formula, symmetry, case, functional, remark, result, experiment
HfZrCu, P4/nmm, -, DFT (LDA), -, density of states within about 0.2 eV of the Fermi level 0.634 states/eV per atom, -
half-Heusler TiIrAs, F-43m, +1% biaxial strain in the (001) plane, DFT (LDA), -, "energy relative to the unstrained cell 1.969 meV/atom; mean in-plane stress, positive in tension 2.189 GPa", -
LiCuAl2S4, I-4, -, PET-MAD-S 1.6 (machine-learned potential), -, bulk modulus 64 GPa, -
ScIn3AlN5, R3m, "ε_[1-100] = +2%, uniaxial", DFT (PBEsol), -, "energy relative to the unstrained cell 2.739 meV/atom; uniaxial stress, positive in tension 3.126 GPa", -
TiAu4, I4/m, under biaxial strain of +1.6% in the (110) plane, EAM (force field), without LO-TO splitting, top optical phonon 191 cm⁻¹, -
silicon(IV) oxide, P6_322, "ε_[0001] = +2.4%, uniaxial", Vashishta (force field), without LO-TO splitting, top optical phonon 572 cm⁻¹, unstrained SiO2 (P42/mnm): highest zone-centre phonon 966.2 cm⁻¹ (Raman)
W2TaNbC4, Pmmm, -, DFT (PBEsol), -, elastic Debye temperature 599.9 K, -
Sr2Ag2AsPO8, Amm2, -, PBEsol+D3(BJ), -, energy of formation -1.98 eV per atom, -